| Compound | Symmetry | Case | Method | Remark | Result | experimental value |
|---|---|---|---|---|---|---|
| tetragonal SnHfSr₂O₆ | P4/m | - | r2SCAN | - | theoretical smallest direct gap 4.786 eV | - |
| tetragonal PbCdCoFe | P4mm | - | PBEsol | - | density 11.16 g/cm³; mean distance to the nearest neighbour 2.729 Å; lattice constant a 3.177 Å; lattice constant c 6.405 Å; mean distance from the Co site to its 14 nearest neighbours 2.922 Å | - |
| hexagonal SnSb (tin antimonide) | P6/mmm | - | PET-OMat-S (machine-learned potential) | - | volume 29 Å³/atom | SnSb (Fm-3m): volume 28.79 Å³/atom (diffraction) |
| monoclinic ordered Ta₀.₂₅Nb₀.₇₅S₂ | P2/m | (001) biaxial strain, ε = -0.75% | PBE | - | density of states within about 0.4 eV of the Fermi level 0.555 states/eV per atom; energy relative to the unstrained cell 1.177 meV/atom; mean in-plane stress, positive in tension -1.268 GPa | - |
| wurtzite magnesium selenide | P6₃mc | - | PBEsol | - | volume 26 Å³/atom | - |
| monoclinic ordered Sn₀.₅Ge₀.₅Si₂As₄ | Pm | - | PBE | - | mean distance from the As site to its first shell of neighbours 2.462 Å | - |
| rhombohedral NdNaS₂ | R3̄m | (0001) biaxial strain, ε = +0.5% | PBE | - | lowest optical phonon at the zone centre (negative if imaginary) 107.7 cm⁻¹ | - |
| tetragonal SnZrSr₂O₆ | P4/m | (001) biaxial strain, ε = -1% | MACE-MPA-0+D3(BJ) (machine-learned potential) | - | energy relative to the unstrained cell 2.400 meV/atom; mean in-plane stress, positive in tension -2.843 GPa | - |
| tetragonal Al₆Co₂Ir | P4/mmm | at a pressure of 4 GPa | PW91 | - | density of states within about 0.2 eV of the Fermi level 0.398 states/eV per atom | - |
| monoclinic Ni₃CoGe₂Si₂ | Pm | - | PET-OMat-S (machine-learned potential) | without LO-TO splitting | highest zone-center phonon 392 cm-1 | - |
| hexagonal PbTe (lead(II) telluride) | P6₃/mmc | (0001) biaxial strain, ε = -1.5% | PBE | - | lattice constant a 4.501 Å; lattice constant c 8.069 Å; density 7.853 g/cm³; mean distance to the nearest neighbour 3.290 Å; shortest distance from Pb to its first shell of neighbours 3.290 Å; longest distance from Pb to its first shell of neighbours 3.290 Å | unstrained PbTe (NaCl-type, Fm-3m): density 8.219 g/cm³ |
| InSe (indium(II) selenide) | - | 2D sheet, +2.4% in-plane uniaxial strain perpendicular to the shortest lattice vector | PBE | - | mean distance to the nearest neighbour 2.679 Å; height between the outermost atoms 5.337 Å; shortest distance from In to its first shell of neighbours 2.679 Å; longest distance from In to its first shell of neighbours 2.818 Å; transverse strain in the plane -0.594 % | - |
| CsGaTe2 | C2/c | -1% biaxial strain in the (010) plane | PBE+D3(BJ) | - | hole mass (harmonic mean over directions) 0.752 m_e | - |
| monoclinic ordered Ba₀.₅Ca₀.₅TiO₃ | Cm | - | PBEsol | doubtful: it relaxed to a cell whose proportions differ from the given one's by over 8% | theoretical band gap 2.2 eV | - |
| monoclinic Al₂InN₃ | Cc | (010) biaxial strain, ε = +1.5% | LAK | doubtful | hole mass (harmonic mean over directions) 0.847 m_e | - |
| tetragonal NbTiPb₂O₆ | P4/mmm | constrained to the Pb₂TiVO₆ lattice | PBE+rVV10L | - | density of states within about 0.2 eV of the Fermi level 0.201 states/eV per atom | - |
| zincblende cadmium(II) sulfide | F4̄3m | - | PBE | - | density 4.605 g/cm³; mean distance to the nearest neighbour 2.567 Å; lattice constant a 5.929 Å; mean distance from the S site to its 4 nearest neighbours 2.567 Å | density 4.82 g/cm³ (cubic), a = 5.832 Å (cubic, 300 K) |
| YSc2InN4 | I-4m2 | - | GW (G₀W₀@PBE) | - | theoretical band gap 1.6 eV | - |
| orthorhombic AlBNAs | Pmm2 | constrained to the GaBNAs lattice | revTPSS | - | density of states within about 0.2 eV of the Fermi level 0.297 states/eV per atom; mean Fermi velocity 5.962 10⁵ m/s | - |
| orthorhombic ordered Si₀.₅Ge₀.₅C₇ | Imm2 | (001) biaxial strain, ε = +1.5% | HSE06@PBE | - | theoretical band gap 2.7 eV | - |
| tetragonal AgScOS | I4̄m2 | - | SevenNet-l3i5 (machine-learned potential) | without LO-TO splitting | highest zone-center phonon 422 cm-1 | - |
| orthorhombic Ga₂B₂N₃As | Pmm2 | at a pressure of 8 GPa | rev-vdW-DF2 | - | longest distance from N to its first shell of neighbours 1.785 Å; change in volume -14.64 % | - |
| rhombohedral Bi₂Te₃ (bismuth(III) telluride) | R3̄m | - | LDA | without LO-TO splitting | highest zone-center phonon 145 cm-1 | highest zone-centre phonon 133 cm⁻¹ (rhombohedral, 300 K, Raman) |
| hollandite Ru₄KO₈ | - | +0.5% [001] uniaxial strain | PBE | - | density of states within about 0.4 eV of the Fermi level 0.683 states/eV per atom; energy relative to the unstrained cell 0.227 meV/atom; uniaxial stress, positive in tension 1.600 GPa | - |
| cubic RuO₄ (ruthenium(VIII) oxide) | P4̄3n | at a pressure of 1 GPa | rev-vdW-DF2 | - | volume 14 Å³/atom | - |
| rhombohedral AlZnPS | R3m | - | PBEsol | - | bulk modulus 81 GPa | - |
| Cr2AlAs | P21 | -1.5% biaxial strain in the (100) plane | PBEsol | - | volume 13 Å³/atom | - |
| rhombohedral BiKO₂ | R3̄m | - | LDA | - | formation energy -1.6 eV/atom | - |
| Ta2NS | Amm2 | +2.4% uniaxial strain along [010], other dimensions held | PET-OMAD-S (machine-learned potential) | - | energy relative to the unstrained cell 7.544 meV/atom; uniaxial stress, positive in tension 7.195 GPa | - |
| hexagonal ordered Ba₀.₅Sr₀.₅MnO₃ | P6̄m2 | - | LDA | not the ground state | largest spin moment on one atom 2.349 μB | - |
| tetragonal AlIn₆As₇ | I4̄m2 | - | PET-OMAD-S (machine-learned potential) | - | bulk modulus 55 GPa | - |
| cubic ordered GaSb₀.₂₅As₀.₇₅ | P4̄3m | - | GFN1-xTB (tight binding) | - | shear modulus (Hill average) 25.20 GPa; Young's modulus (Hill average) 65.89 GPa; elastic constant C11 81.34 GPa; elastic constant C12 44.73 GPa; elastic constant C44 31.22 GPa; Poisson's ratio (Hill average) 0.307 | - |